Calculated properties

RhTe2 in Pa-3 by r2SCAN+rVV10 => shear modulus 58 GPa, Young's modulus 147 GPa
tetragonal MgNb2O6 (magnesium niobium oxide) in #136 by DFT-r2SCAN => formation energy -2.96 eV per atom; vs measured: MgNb2O6 (Pbcn): formation enthalpy -2576 kJ/mol, or -2.966 eV/atom (powder, DSC heat of reaction of MgO with Nb2O5)
UNiRu2 in P4/mmm by DFT-r2SCAN => volume 14.9 Å³ per atom
eta-Zr3Zn3O by DFT-PBEsol => formation energy -1.04 eV per atom
tetragonal AgMg2InTe4 (silver magnesium indium telluride) in #121 by DFT-PBEsol => formation energy -0.51 eV per atom
tetragonal In2SbAs in #122 by HSE06+D3 => theoretical band gap 0.54 eV; vs measured: InAs0.50Sb0.50 (alloy, zinc blende, F-43m): band gap 0.11 eV (film, 5 K, magneto-infrared transmission)
hexagonal Ru3Pt intermetallic in #187 by DFT-r2SCAN => magnetic moment 0.00 μB per atom
BiSb7Te12 in C2/m by DFT-r2SCAN => volume 34.5 Å³ per atom
KPd2Se3 in P-3m1 by DFT-r2SCAN => magnetic moment 0.00 μB per atom
B-Nb2O5 in C2/c by derived from HSE06, and from the study of doping limits (r2SCAN, against HSE06's band edges) => span between the two doping limits 2.61 eV
rhombohedral HgCd4Te5 (mercury cadmium telluride) in #160 by DFT-r2SCAN => electronic permittivity 8.69
Sr2ScGaO5 in Ima2, N on O's site by the study of a defect (r2SCAN+rVV10, against HSE06's band edges) => defect's formation energy in mid-gap, under the growth that favours it 1.40 eV
monoclinic CrTa2S6 (chromium tantalum sulfide) in #12 by r2SCAN+rVV10 => density 5.63 g/cm³, energy above competing phases 11 meV/atom, cohesive energy 5.40 eV/atom, states at Fermi level 0.26 per eV per atom
tetragonal KLi2PS4 in #121 by r2SCAN+rVV10 => density 2.10 g/cm³, energy above competing phases -23 meV/atom, cohesive energy 3.64 eV/atom
hexagonal GaHf3N2 (gallium hafnium nitride) in #194, (10-10)-oriented surface by r2SCAN+rVV10 => surface energy 2.01 J/m²
triclinic PbCuAsO4 in #2 by DFT-r2SCAN => density 6.34 g/cm³, energy above competing phases 5 meV/atom, cohesive energy 4.22 eV/atom
trigonal RbLuW2O8 (rubidium lutetium tungsten oxide) in #164 by DFT-HSE06 => theoretical band gap 6.20 eV
Sm2(CN2)3 in C2/m by r2SCAN+rVV10 => formation energy -0.95 eV per atom
monoclinic KLi3Al4Se6 (potassium lithium aluminum selenide) in #12 by r2SCAN+rVV10 => volume 22.7 Å³ per atom
tetragonal MgCdZn2Te4 (magnesium cadmium zinc telluride) in #121 by DFT-HSE06 => theoretical least direct gap 2.15 eV, theoretical band gap with spin-orbit coupling 1.85 eV, density 5.09 g/cm³, energy above competing phases 14 meV/atom
orthorhombic Ca2ZrO4 (calcium zirconium oxide) in #61, (010)-oriented surface by DFT-r2SCAN => surface energy 1.14 J/m²
tetragonal Dy4Se7 (dysprosium selenide) in #115 by DFT-r2SCAN (remark: 4f moments left out) => magnetic moment 0.00 μB per atom
monoclinic Ga3Ru(NO2)4(NO3)16 in #5, (20-1)-oriented surface by r2SCAN+rVV10 => surface energy 0.19 J/m²
hexagonal YGa3 intermetallic in #194 by DFT-r2SCAN => density 6.45 g/cm³, energy above competing phases 8 meV/atom, cohesive energy 3.74 eV/atom, states at Fermi level 0.25 per eV per atom